Computed values

## triclinic Li3CuNb8O22(01-2) slab (P1, triclinic)
r2SCAN results
remark: perhaps lowered by a distortion
surface energy: 0.88 J/m2

## C14 Laves phase UNi2
r2SCAN results
remark: the magnetic order is undecided
largest atom-resolved magnetic moment: 1.54 Bohr magnetons
μ_0M_s: 0.00 T
unsigned degree of spin polarisation at EF: 0.00 %
min(E_non-FM) − EFM: -4 meV per magnetic atom
measured: saturation moment per atom = 0.0433 μB (Laves phase, 5 K, from approach to saturation fit)

## CsNiCl3-type caesium cadmium bromide
r2SCAN+rVV10 results
calculated E_gap: 3.53 eV
measured: optical gap = 4.1 eV (experimental value quoted from earlier work)

## niobium gallium carbide MAX phase (P63/mmc, hexagonal)
r2SCAN+rVV10 results
bulk modulus: 193 GPa

## Pb2AuI7 (P-1)
r2SCAN+rVV10 results
formation energy from the elements: -0.46 eV atom⁻¹

## tetragonal MgBe7Cd8Sn16P32(211) slab (P-4, tetragonal)
r2SCAN results
surface energy: 0.84 J/m2

## cubic calcium polonide (Fm-3m, cubic)
r2SCAN+rVV10 results
formation energy from the elements: -1.64 eV atom⁻¹

## orthorhombic NaNi5As3 (Cmcm, orthorhombic)
r2SCAN results
modulus of rigidity (G): 49 GPa
Young's modulus E: 129 GPa

## cubic Cd3ZnS4 (P-43m, cubic)
G₀W₀@r2SCAN, before the exciton results
calculated Eg (G0W0, no excitonic correction): 2.54 eV

## cubic Pt3In7 (Im-3m, cubic)
PBEsol results
modulus of rigidity (G): 49 GPa
Young's modulus E: 127 GPa

## monoclinic Mn2V3O8 (C2/m, monoclinic)
r2SCAN+U results
modulus of rigidity (G): 48 GPa
Young's modulus E: 131 GPa

## monoclinic Pd5B (P21/c, monoclinic), Pd_i
r2SCAN results
lattice volume expansion due to a single palladium interstitial: 22.1 Å³
ΔM_tot of the cell on adding one Pd atom: 0.00 Bohr magnetons

## orthorhombic Sc2ZrN3 (Immm, orthorhombic)
r2SCAN results
remark: 100% if the elements aren't told apart
percentage area of the main crystallographic form in the equilibrium habit: 67 %

## triclinic SrCaTbBiO6 (P-1, triclinic)
r2SCAN+rVV10 results
electron effective mass: 0.66 m0

## monoclinic W11Mo5 (Pm, monoclinic)
BEEF-vdW results
magnetization M: 0.00 μ_B/atom

## orthorhombic SnVO4 (Cmmm, orthorhombic)
HSE06 results
formation energy from the elements: -2.10 eV atom⁻¹